DFT results

Compound; Symmetry; Theory; Longitudinal wave speed cL in a polycrystal [km s⁻¹]; S-wave velocity of the polycrystalline material [km s⁻¹]; Debye temperature derived from elastic moduli [K]; experiment
ReO3-type molybdenum trioxide; Pm-3m, No. 221; PET-OMAD-S (machine-learned potential); 9.185; 5.123; 711.1; MoO3 (Pnma): Debye temperature = 340 K (calorimetric, specific heat)
rock-salt TiC; Fm-3m; PET-OMat-S (machine-learned potential); 9.669; 5.747; 873.6; longitudinal speed of sound = 10.12 km/s (ceramic, ultrasonic pulse-echo), transverse speed of sound = 6.1 km/s (ceramic, 96% dense, pulse-echo ultrasonic), Debye temperature = 940 K (from elastic constants)
Co1 P1 Zr1; F-43m, No. 216; MACE-MPA-0 (machine-learned potential); 6.468; 3.055; 411.8; -
infinite-layer CaFeO₂; P4/mmm, No. 123; PBEsol; 7.164; 4.244; 623.2; -
SiGe; P63/mmc; PBE; 4.803; 2.366; 299.9; -
L12 NiAu₃; -; RPBE; 3.213; 1.095; 144.4; -
L12-ordered CuAu₃; -; PET-OMat-S (machine-learned potential); 3.207; 1.194; 158.6; -
Laves phase RbBi₂; -; PET-OMat-S (machine-learned potential); 2.571; 1.345; 133.2; Debye temperature = 127 K (single crystal, calorimetric, low-temperature specific heat)